Computed values

In experiments on BAs (F-43m), a = 4.777 Å. With PBE0, we obtain for cubic BAs (F-43m) a lattice constant a of 4.771 Å.
Measurements on ZnS (F-43m) find a C44 of 44.8 GPa (zincblende). Calculations on cubic ZnS with BLYP yield an elastic constant C33 of 88.2 GPa, an elastic constant C44 of 44.3 GPa and an elastic constant C66 of 44.3 GPa.
As measured, Ta (Im-3m) has a = 3.3 Å (bcc, bulk). With PBE, we obtain for body-centered cubic Ta a lattice constant a of 3.319 Å.
Calculations on Na2Be4(B2O5)(BO3)2 (P1) with SCAN yield a lattice constant a of 8.818 Å, a lattice constant b of 12.678 Å, a lattice constant c of 15.190 Å, a cell angle α of 89.99 degrees, a cell angle β of 89.98 degrees and a cell angle γ of 69.56 degrees.
Experiment gives CsCuZrS3 (Cmcm) a band gap of 1.42 eV (diffuse reflectance). With HSE06 with spin-orbit coupling, we obtain for CsCuZrS3 (Cmcm, no. 63) (using the r²SCAN-relaxed structure) a calculated band gap of 1.52 eV.
When SrSiO3 (C2/c) is measured, a = 12.305, b = 7.129, c = 10.861 Å (single crystal, single-crystal diffraction, on the paper's own axes). With r2SCAN, we obtain for α-SrSiO3 (C2/c, no. 15) a lattice constant a of 12.327 Å, a lattice constant b of 7.142 Å, a lattice constant c of 10.883 Å and a cell angle β of 111.60 degrees.
In experiments on Na3PS4 (P-421c), the band gap is 4.05 eV (powder, UV-vis diffuse reflectance). Calculations on tetragonal Na3PS4 (P-421c, no. 114) with r²SCAN0 yield a calculated least direct gap of 4.41 eV.
Calculations on half-Heusler MnIrSn with RPBE (remark: in its own antiferromagnetic order) yield a magnetic moment of 0.00 μB per atom.
With PBE, we obtain for inverse spinel CuFe2O4 (Imma, no. 74) a volume of 10.7 Å³ per atom.
Calculations on BaHgS2 (Pmc21, no. 26) with vdW-DF3-opt2 yield a formation energy of -1.26 eV per atom.
As measured, Ni2TiGa (Fm-3m) has a = 5.88 Å (diffraction). With PBEsol, we obtain for Heusler Ni2TiGa (Fm-3m, no. 225) a lattice constant a of 5.814 Å.
Measurements on Th2S3 (Pnma) find a formation enthalpy of -1084 kJ/mol, or -2.247 eV/atom (298.15 K). With r2SCAN, we obtain for Th2S3 (Pnma) a formation energy of -2.23 eV per atom.
As measured, Rh2VSn (I4/mmm) has a volume of 15.04 Å³/atom (diffraction). Calculations on Rh2VSn (I4/mmm, no. 139) with rev-vdW-DF2 yield a volume of 15.1 Å³ per atom.
As measured, RbCuZrSe3 (Cmcm) has a band gap of 0.95 eV (diffuse reflectance). With rVV10, we obtain for RbCuZrSe3 (Cmcm) a calculated band gap of 0.29 eV.
Measurements on Li2ZrO3 (C2/c) find a formation enthalpy of -1760.2 kJ/mol (298.15 K). With r²SCANh, we obtain for monoclinic Li2ZrO3 (C2/c, no. 15) a formation energy of -2.98 eV per atom.
Measurements on Se (P3221) find a static permittivity of 8.5 (hexagonal (grey, metallic), at 3.3 cm wavelength). With revPBE, we obtain for trigonal Se (remark: it relaxed far from the starting structure) a static dielectric constant of 3.1.